Calculated properties

ordered K0.5Na0.5HO [Pm]; PBE+D3; electron effective mass m* 0.48 m_e
lanthanum tritelluride, two-dimensional (2D) nanosheet; PBE; work function Φ 5.1 eV
L10 CuNi, under biaxial strain of +1.5% in the (100) plane; PET-OMAD-S (machine-learned potential); V/N 11 A^3/atom
ordered SnGe1.5Si0.5N4 [C2/m]; AM05; electron effective mass m* 0.19 m_e
wurtzite BAs [P63mc], -2.4% biaxial strain in the (0001) plane; PBEsol; V/N 13 A^3/atom; vs experiment: unstrained BAs (F-43m): volume 13.63 Å³/atom (diffraction)
Ti3WSi2Ge2 [Pm]; PBEsol; V/N 15 A^3/atom
Ni2Sc2N3Cl3 [P-6m2]; PET-OMat-S (machine-learned potential); E_form -0.7 eV/atom
A-type Y2O3 [P-3m1], at 5 GPa; PBE; a 3.642 Å; unit-cell edge length c 5.786 Å; density ρ 5.642 g/cm3; mean distance to the closest neighbouring atom 2.260 Å; shortest Y–neighbor distance in the first coordination shell 2.188 Å; longest Y bond length in the first coordination shell 2.546 Å; vs experiment: Y2O3 (cubic, Ia-3) at ambient pressure: density 5 g/cm³ (theoretical density, X-ray and pycnometer)
MoP [P-6m2], -2.25% biaxial strain in the (0001) plane; PBE; electronic density of states near the Fermi level (within about 0.2 eV) 0.364 states/eV per atom; Fermi-surface average of v_F 6.577 10⁵ m/s; strain-induced change in total energy 18.34 meV per atom; mean in-plane stress σ_∥ (positive = tensile) -8.948 GPa
SnGe2SeTe2 [P3m1]; HSE06; calculated electronic band gap 0.8 eV
LuTaO4 [P21]; PBE; E_form -3.3 eV/atom
Sn4PbSe5 [I4/mmm]; PET-OMAD-S (machine-learned potential) (remark: without LO-TO splitting); highest Γ-point phonon frequency 134 cm⁻¹
ordered In0.5Ga0.5Sb0.5As0.5 [R3m]; PET-OMat-S (machine-learned potential); V/N 30 A^3/atom
Zn6S5Se [P-4m2]; PBEsol; V/N 20 A^3/atom
Cd2Re2O7 [Fd-3m]; PBEsol; V/N 12 A^3/atom; vs experiment: volume 12.13 Å³/atom (diffraction)
SnPdSb2 [R3m], +1.5% shear, axes [11-20] and [1-100]; PBEsol; electronic density of states near the Fermi level (within about 0.2 eV) 0.406 states/eV per atom; Fermi-surface average of v_F 7.068 10⁵ m/s; strain-induced change in total energy 0.182 meV per atom; τ 0.135 GPa